First-principles data

Formula	Symmetry	System	Functional	V/N [Å^3/atom]	observed
ordered Mg₀.₅Zn₀.₅Cl₂	Cmmm	-	DFT-PBE	22	-
Ba₂BiNbO₆	P4/mmm	at 1.5 GPa	DFT-PBE	16	-
cubic CsSnBr₃	Pm3̄m	-	DFT (LDA)	37	-
K₂VNbO₆	Fm3̄m	-	DFT-PBE	12	-
LuGaO3	P63/mmc	-1.2% uniaxial strain along [1-100]	MACE-MPA-0+D3(BJ) (machine-learned potential)	12	-
TiAl	P6̄m2	-	AM05	16	-
B₈NAs₄Sb₃	P3m1	-	DFT-PBEsol	14	-
Bi2Al4O9	Pbam	-	PET-OMAD-S (machine-learned potential)	12	volume = 11.87 Å³/atom (diffraction)
InGa2Bi3	P3m1	at 1.5 GPa	DFT-PBE	35	-
Hf₂Ti₂VN₅	I4/mmm	at 4 GPa	DFT-PBEsol	10	-
Mg4S3Te	Pm	+2.25% uniaxial strain along [010]	DFT-PBEsol	25	-
MgSiN₂	P3m1	-	DFT-PBE	11	-
Cd2SeTe	P-4m2	-0.8% biaxial strain in the (001) plane	DFT-PBEsol	31	-
GaPSe4	I-4	-	PET-OMat-S (machine-learned potential)	28	-
Sc3TiN4	Pm-3m	-	PET-OMAD-S (machine-learned potential)	11	-
HfSiO4	I-4m2	-	DFT (LDA)	11	HfSiO4 (I41/amd): volume = 10.73 Å³/atom (diffraction)